Simulation summary

- GeNbO3 [Amm2]: AM05 electronic DOS in a window of about ±0.2 eV centered on the Fermi energy 0.362 states/eV per atom
- tetragonal PbTiO3 [P4mm], -1.6% biaxial strain in the (001) plane: PBE (remark: doubtful: it relaxed to a cell whose proportions differ from the given one's by over 8%) lowest ω_opt(Γ) (< 0 if imaginary) 96.96 cm-1
- Mo₂S₃Te [P6̄m2, No. 187], P3m1 configuration, 12% heteroatomic pairs: LDA computed E_gap 0.00 eV
- Li₂TaSbO₆ [R3, No. 146]: PET-OMat-S (machine-learned potential) C44 132.7 GPa, νH 0.197, longitudinal wave velocity of the polycrystalline aggregate 6.661 km s⁻¹, transverse sound velocity vt of the polycrystalline aggregate 4.092 km s⁻¹, Debye temperature (elastic) 609.4 K
- Sr₃CdF₈ [Pm3̄m, No. 221]: PET-MAD-S 1.6 (machine-learned potential) bulk modulus B 81 GPa
- Ag3SI [R3]: PBEsol electron effective mass m* 0.18 m0
- 2H-CuGaO₂, (0001) plane strained biaxially by -0.8%: MACE-MPA-0+D3(BJ) (machine-learned potential) energy relative to the unstrained structure 1.118 meV per atom, mean biaxial stress (tension positive) -2.032 GPa
- Hg₂SeTe [P3m1, No. 156], using the Cd₂SeTe cell parameters: PBEsol (remark: without LO-TO splitting) highest phonon wavenumber at q = 0 (without LO–TO splitting) 167 cm-1
- Ga-jadeite (NaGaSi₂O₆), uniaxial strain ε = +1.5% along [100]: PBE a 9.873 angstrom, b-axis lattice constant 8.801 angstrom, c 5.353 angstrom, D_calc 3.690 g cm⁻³, nearest-neighbor distance averaged over all atoms 1.743 angstrom, shortest Na nearest-neighbour distance 2.409 angstrom; vs experiment: NaGaSi2O6 (clinopyroxene (beta, low-density form), C2/c): a = 9.544, b = 8.685, c = 5.266 Å (single crystal, 110 K, single-crystal XRD, on the paper's own axes)
- CdCl₂ [R3̄m, No. 166], (0001) plane strained biaxially by +2%: LDA average electronic part of the relative permittivity 3.656, direction-averaged n(0) 1.912, double refraction (ne − no) -0.192; vs experiment: unstrained CdCl2 (R-3m): refractive index 1.85 (at 589 nm, middle principal value)
- Ge₂Si₃ [R3̄m, No. 166]: PBE computed direct band gap 0.930 eV
- ZnSnN₂ [P4̄m2, No. 115]: PBE bulk modulus B 134 GPa